Calculations on AlC3Ta4 MAX phase with B3LYP yield a C33 of 361 GPa, a C44 of 172 GPa and a C66 of 139 GPa.
With AM05, we obtain for rocksalt europium sulphide a spin magnetic moment of Eu of 6.66 Bohr magnetons.
Calculations on Br2Hg3Se2 in C2/m (lattice parameters and atomic positions from r2SCAN+rVV10) with CAM-B3LYP yield a theoretical band gap of 4.86 eV. In the lab, it shows a band gap of 2.22 eV (direct).
With BEEF-vdW, we obtain for BaFeSi4O10 in P4/ncc an E_f of -2.65 eV per atom.
With LDA, we obtain for Heusler Fe2SnV an a-axis lattice constant of 5.855 angstrom. Experiment gives Fe2SnV (Fm-3m) a = 5.959 Å (diffraction).
Calculations on PbO in P4/nmm with r²SCAN+D3 (remark: of the electrons alone, at long wavelengths) yield a refractive index (RI) of 2.44 and a Δn of 0.104. When it is measured, the refractive index is 2.61 (litharge) and the size of the birefringence is 0.13 (litharge, at 671 nm, ordinary minus extraordinary index, Li light).
Calculations on AsISe in P21/c (lattice parameters and atomic positions from r2SCAN+rVV10) with an optimally tuned hybrid with spin-orbit coupling yield a theoretical direct band gap of 2.33 eV.
Calculations on InNbO4 (indium orthoniobate) in P2/c with HSEsol yield a C33 of 314 GPa, a C44 of 74.9 GPa and a C66 of 67.0 GPa.
With HSE06, we obtain for Cu2CdSiS4 in Pmn21 (on the r2SCAN structure) a theoretical band gap of 2.33 eV. In the lab, it shows a band gap of 2.45 eV (wurtz-stannite, 300 K, indirect).
Calculations on alpha-iron(II) orthosilicate with optB88-vdW yield a volume of 10.8 Å^3/atom. As measured, it has a volume of 10.91 Å³/atom (77 K, diffraction).
Calculations on H3O6RbSe2 in P212121 with r²SCANh yield a volume of 13.8 Å^3/atom. Measurements on H3O6RbSe2 (P212121) find a volume of 13.74 Å³/atom (diffraction).
Calculations on scheelite strontium tungsten oxide with B3LYP yield a theoretical direct band gap of 6.36 eV.
With B3LYP, we obtain for rocksalt titanium(III) nitride in Fm-3m a Θ_D of 933 K. Experimentally, TiN (Fm-3m) has a Debye temperature of 650 K.
With SCAN, we obtain for AlN3Ti4 in P63/mmc (remark: the same as without the splitting, since it is a metal in SCAN) a NAC-corrected ω_max at Γ of 614 1/cm.
With PBE0, we obtain for pyrite-type ruthenium(IV) sulfide (based on the r2SCAN crystal structure) a theoretical band gap of 2.43 eV. Measurements on RuS2 (Pa-3) find a band gap of 1.3 eV (pyrite, indirect, approximate, optical absorption).
With revPBE+D3, we obtain for NbI5 (niobium(V) iodide) in P-1 an E_f of -0.37 eV per atom. Experiment gives NbI5 (phase not stated) a formation enthalpy of -268.6 kJ/mol (298 K).
Calculations on RbBO2 (rubidium metaborate) in R-3c with revPBE+D3 yield a volume of 16.6 Å^3/atom. Experiment gives RbBO2 (R-3c) a volume of 16.12 Å³/atom (293 K, diffraction).
Calculations on cubic sodium monosulfide with r2SCAN yield a C33 of 57.9 GPa, a C44 of 19.3 GPa and a C66 of 19.3 GPa. As measured, Na2S (Fm-3m) has a C44 of 21.3 GPa (antifluorite).
With PBE, we obtain for α-PdSn2 an a-axis lattice constant of 6.593 angstrom and a c-axis lattice parameter of 24.873 angstrom. When PdSn2 (I41/acd) is measured, a = 6.491, c = 24.353 Å (diffraction).
Calculations on Ba2InTe5Y in Cmc21 with vdW-DF-cx yield an a-axis lattice constant of 4.522 angstrom, a cell length b of 19.973 angstrom and a c-axis lattice parameter of 14.010 angstrom. When Ba2InTe5Y (Cmc21) is measured, a = 4.514, b = 20.087, c = 14.093 Å (153 K, X-ray diffraction, on the paper's own axes).
With HSE06, we obtain for BaZnOS (barium zinc oxysulfide) in Cmcm an E_f of -1.92 eV per atom.
With HSE06, we obtain for bismuthinite (bismuth sulphide) (lattice parameters and atomic positions from r2SCAN+rVV10) a theoretical band gap of 2.00 eV. In experiments on it, the band gap is 1.3 eV (direct).
Calculations on tetragonal thallium monoselenide with BLYP yield an E_f of -0.28 eV per atom. Experiment gives TlSe (I4/mcm) a formation enthalpy of -61 kJ/mol (α, 298.15 K, electrochemical cell).
Calculations on rock-salt PbTe in Fm-3m with PBE yield an incompressibility of 39 GPa. As measured, it has a bulk modulus of 39.8 GPa.